## V16Zn6GdKO48 [No. 1]
r²SCAN results
remark: the magnetic order is undecided
largest atomic magnetic moment: 6.84 μB
saturation magnetization: 0.09 T
energy gain of the FM state over the most stable alternative spin configuration: 0.0 meV per magnetic atom

## Zr12Sn2RuO32As [No. 121]
r²SCAN results
largest atomic magnetic moment: 3.00 μB
saturation magnetization: 0.00 T
energy gain of the FM state over the most stable alternative spin configuration: -2.6 meV per magnetic atom

## low-temperature tetragonal NiLa2O4
r2SCAN+U results
largest atomic magnetic moment: 1.61 μB
saturation magnetization: 0.00 T
energy gain of the FM state over the most stable alternative spin configuration: -119 meV per magnetic atom
measured: ordered moment = 1.7 μB (for Ni, roughly)

## NiGa2O4 (nickel gallium oxide) [No. 91]
r2SCAN+U results
largest atomic magnetic moment: 1.69 μB
saturation magnetization: 0.00 T
energy gain of the FM state over the most stable alternative spin configuration: -3 meV per magnetic atom

## ZrEu4N4 [No. 12]
r²SCAN results
largest atomic magnetic moment: 6.49 μB
saturation magnetization: 2.10 T
Fermi-level spin polarization magnitude: 100 %
energy gain of the FM state over the most stable alternative spin configuration: 27 meV per magnetic atom

## V7RbO16 [No. 1]
r²SCAN results
remark: the magnetic order is undecided
largest atomic magnetic moment: 0.71 μB
saturation magnetization: 0.00 T
Fermi-level spin polarization magnitude: 0.00 %

## GeMo2O6 [No. 136]
r²SCAN results
largest atomic magnetic moment: 0.48 μB
saturation magnetization: 0.00 T
energy gain of the FM state over the most stable alternative spin configuration: -26 meV per magnetic atom

## BiZrY [No. 139]
r2SCAN+rVV10 results
largest atomic magnetic moment: 0.34 μB
saturation magnetization: 0.00 T
Fermi-level spin polarization magnitude: 0.00 %
energy gain of the FM state over the most stable alternative spin configuration: -7 meV per magnetic atom